GGA-PBEsol run on Li2ClBr (space group P3m1), (11-20) surface, 16.0 Å film finished: surface energy = 0.19 J/m2
AM05 run on Hf6W6Bi3Sb (space group R3) finished: density of states within about 0.4 eV of the Fermi level = 0.602 states/eV per atom
GGA-PBEsol run on FeNbO4 (space group Cmmm), point defect N(O) (next to 2 Fe and 1 Nb), under +2% of biaxial strain in the (001) plane ({001} on the underlying tetragonal axes), 1 in 16 (remark: not the ground state) finished: net spin moment of the cell = 17 μB, largest spin moment on one atom = 3.589 μB
GGA-PBE run on CoPtSi4 (space group R-3m) (remark: doubtful: it includes the strain energy of another functional's geometry) finished: energy of formation = -0.41 eV/atom
GGA-PBEsol run on MgZn5O6 (space group R3), point defect V(Zn)⁰ (site 3 of 3), 24-atom cell finished: mean outward shift of the defect site's first shell of neighbours = 0.287 Å, largest shift of a host atom = 0.498 Å
r²SCAN run on (110)-oriented LaGaSb2 surface (space group C2221), 12.8 Å film (remark: doubtful: it includes the strain energy of another functional's geometry) finished: surface energy = 0.91 J/m2
GGA-PBEsol run on (010)-oriented InAlPAs surface (space group Cc), 12.2 Å film finished: theoretical band gap = 1.15 eV
r²SCAN run on α-Ta2C (space group P-3m1), (10-10) surface, 8.0 Å film finished: surface energy = 3.84 J/m2
DFT-LDA run on SiGe (space group P1), point defect V(Ge)⁰ (site 2 of 5), 30-atom cell, Ge-rich (remark: doubtful: it includes the strain energy of another functional's geometry) finished: defect formation energy = 2.92 eV
rev-vdW-DF2 run on TiSn2SSe5 (space group Cm), point defect Sb(Sn) (next to 1 S and 5 Se), 1 in 6 finished: density of states within about 0.4 eV of the Fermi level = 0.316 states/eV per atom
PW91 run on (010)-oriented RbKCu2O4 surface (space group Amm2), 11.7 Å film (remark: doubtful: the gap is so narrow that the bands may be crossed or inverted) finished: theoretical band gap = 0.11 eV
MS2 run on Sn2BiNbO6 (space group R3), freestanding sheet, 1 layer finished: mean electron mass = 7.16 m_e
GGA-PBE run on Hf5Nb3N8 (space group P2/m), point defect V(Nb)⁰ (site 1 of 2), 32-atom cell, from the pure elements finished: defect formation energy = 0.51 eV
GGA-PBE run on GaN finished: volume = 11.8 Å³/atom; vs measured: volume = 11.52 Å³/atom (diffraction)
PET-OMat-S (machine-learned potential) run on Mn2ZnAl (space group P4/mmm) finished: lowest optical phonon at the zone centre (negative if imaginary) = 162.0 cm⁻¹
PBE+D3(BJ) run on GeSSe (space group P21/m), freestanding sheet, 2 layers finished: work function = 5.64 eV
HSE06@PBE run on orthorhombic Sb2Se3, freestanding sheet, 2 layers finished: electron affinity = 4.23 eV; vs measured: Sb2Se3 (Pnma): electron affinity = 4.15 eV
vdW-DF run on 1T-CrTe2 (space group P-3m1), sheet, 1 layer finished: work function = 5.27 eV
GGA-PBE run on Al2TeSe, point defect V(Te)⁰ in a sheet, 36-atom cell (remark: doubtful) finished: ionization energy = 5.30 eV
PBE+D3(BJ) run on Si2CO2, Al substituting for Si in a sheet, 1 in 8 (remark: doubtful) finished: work function = 7.33 eV
GGA-PBEsol run on MgZnSi2O6 (space group R3), In substituting for Mg, 1 in 4 finished: substitution energy = 5.74 eV
PBE+D3(BJ) run on YLuCl6 (space group C2), sheet, 3 layers finished: cleavage energy = 0.17 J/m2
r2SCAN+D3(BJ) run on Li3BS3 (space group Pnma), point defect V(Li)⁰ (site 2 of 2), 28-atom cell finished: net spin moment of the cell = 1 μB, largest spin moment on one atom = 0.175 μB
GGA-PBEsol run on ω-Zr (space group P6/mmm), (0001) surface, 11.4 Å film finished: work function = 3.43 eV; vs measured: Zr (P63/mmc): work function = 4 eV (polycrystal, preferred literature value)
HSE06@PBE run on In4Te2SeS (space group Pm), freestanding sheet, 2 layers finished: theoretical smallest direct gap = 1.549 eV
DFT-LDA run on ScGeSbTe4 (space group R3m), freestanding sheet, 1 layer (remark: doubtful) finished: ionization energy = 5.04 eV
PET-OMAD-S (machine-learned potential) run on Ti2CN (space group P4/mmm) finished: volume = 9.5 Å³/atom
PET-OMAD-S (machine-learned potential) run on CsKAgSbCl6 (space group F-43m) finished: highest zone-centre vibration of the computed cell = 272.2 cm⁻¹
rVV10 run on MoSSe (space group P3m1), freestanding sheet, 3 layers finished: cleavage energy = 0.50 J/m2
r²SCAN run on VMn (space group Pm-3m) finished: density of states within about 0.4 eV of the Fermi level = 0.396 states/eV per atom
PBE+D3(BJ) run on 3R-MoSe2 (space group R3m), freestanding sheet, 2 layers finished: mean distance to the nearest neighbour = 2.529 Å, height between the outermost atoms = 9.712 Å, mean spacing of the layers = 6.361 Å
r²SCAN run on (001)-oriented CaMoO4 surface (space group I41/a), 11.1 Å film finished: surface energy = 0.56 J/m2